Computed values

With r2SCAN meta-GGA, we obtain for BeCdSe2 (I-42d) a volume of 22 A^3/atom.
With HSE06+D3(BJ), we obtain for C2H4O2 (Pna21) a volume of 9 A^3/atom.
With r2SCAN meta-GGA, we obtain for Ti3Ba4O10 (I4/mmm) a volume of 14 A^3/atom.
Calculations on Cu4Zn2SnGeSe8 (C2) (at 1.5 GPa) with r2SCAN meta-GGA yield a volume of 22 A^3/atom.
With r2SCAN meta-GGA, we obtain for Zr3MgP (Pm-3m) a volume of 24 A^3/atom.
In the lab, unstrained Fe4BaO7 (P63/m) shows a volume of 13.27 Å³/atom (diffraction). Calculations on Fe4BaO7 (P63/m) (+1.5% uniaxial strain along [1-100]) with DFT (PBEsol) (remark: not the ground state; doubtful) yield a volume of 12 A^3/atom.
Calculations on Hf2TaZrS8 (P3m1) with vdW-DF-C09 yield a volume of 20 A^3/atom.
Experiment gives TiMgO3 (R-3) a volume of 10.26 Å³/atom (diffraction). With DFT (PBEsol), we obtain for LiNbO3-type TiMgO3 (R3c) a volume of 10 A^3/atom.